compound  space group  case  lab value  method  remark  result
InCuTe2  #122  -  Debye temperature 195 K (calorimetric, specific heat)  HSEsol  -  T_Debye 208 K
spinel ZnGa2O4  Fd-3m  -  -  r2SCAN, harmonic  -  frequency of the highest optical mode at Γ with LO–TO splitting 709 1/cm
orthorhombic SiS2  -  -  formation enthalpy -250.6 kJ/mol (298 K)  RPBE  it relaxed far from the starting structure  enthalpy of formation -0.70 eV per atom
ZnLiPO4  #9  -  volume 11.97 Å³/atom (diffraction)  revPBE+D3  -  volume 11.9 A^3/atom
rock-salt AgBr  -  -  volume 24.07 Å³/atom (diffraction)  PBEsol  -  volume 22.8 A^3/atom
orthorhombic BaBr2  Pnma  on the r2SCAN+rVV10 structure  -  LC-ωPBE  -  calculated band gap 10.42 eV
argyrodite-type Ag7AsS6  -  -  -  LDA  -  calculated lowest direct bandgap 0.33 eV
zincospiroffite (Zn2Te3O8)  -  -  a = 12.681, b = 5.2, c = 11.786 Å (single crystal, single-crystal X-ray diffraction, on the paper's own axes)  LDA  -  unit-cell parameter a 12.392 Å; b-axis length 5.115 Å; lattice parameter c 11.504 Å; interaxial angle β 99.39 deg